Pt3Pd5Ge8 [Pm], +1% biaxial strain in the (100) plane by r²SCAN => computed bandgap 0.00 eV
AuInSTe [R3m] by LDA => ΔH<sub>f</sub> -0.16 eV per atom
ordered Ge<sub>0.75</sub>Si<sub>0.25</sub>O<sub>2</sub> [R-3] by PET-OMat-S+D3(BJ) (machine-learned potential) => mean atomic volume 8.5 A^3/atom
CsLiH<sub>4</sub>SO<sub>5</sub> [Cm], (001)-plane biaxial strain: +3% by PBE => lowest optical-branch frequency at the BZ center (negative for an imaginary mode) 39.54 1/cm, mean high-frequency relative permittivity 2.387, zero-frequency electronic refractive index (directional average) 1.545
SrTi2GeO6 [P4/mmm] by MACE-MPA-0 (machine-learned potential) => elastic stiffness c44 78.10 GPa
Cd2MgS3 [I-4m2] by PBEsol => mean atomic volume 24.0 A^3/atom
beta-indium(II) selenide, external pressure of 1.5 GPa by PBE+D3(BJ) => unit-cell parameter a 3.970 Å, unit-cell parameter c 16.36 Å, ρ 5.766 g/cc, average distance from each atom to its closest neighbor 2.636 Å, shortest Se nearest-neighbour distance 2.636 Å, distance from selenium to the furthest atom in its first coordination sphere 2.636 Å [expt.: InSe (hexagonal, P63/mmc) at ambient pressure: density 5.55 g/cm³; InSe (β, P63/mmc) at ambient pressure: a = 4, c = 16.62 Å (exfoliated flakes, X-ray diffraction)]
ordered Ge<sub>0.5</sub>Si<sub>0.5</sub>O<sub>2</sub> [P2] by PBEsol => mean atomic volume 13.2 A^3/atom
A15 Nb<sub>3</sub>Au by PET-OMat-S (machine-learned potential) => mean atomic volume 18.0 A^3/atom [expt.: volume 17.56 Å³/atom (diffraction)]
tetragonal BaTiO3 [P4mm], +3% biaxial strain in the (100) plane by LAK => CBM effective mass 0.79 m_e [expt.: unstrained BaTiO3 (P4mm): electron mass 6.5 m_e]
rhombohedral K<sub>2</sub>Sn<sub>2</sub>O<sub>3</sub> [R-3m] by HSE06@PBE => computed bandgap 1.89 eV
Ti<sub>2</sub>W<sub>3</sub> [Fmmm], (010)-plane biaxial strain: -1.5% by PBE => density of states N(E) averaged over approximately E<sub>F</sub> ± 0.2 eV 1.126 states/eV per atom, energy relative to the unstrained structure 8.344 meV/atom, average in-plane stress (tensile positive) -5.329 GPa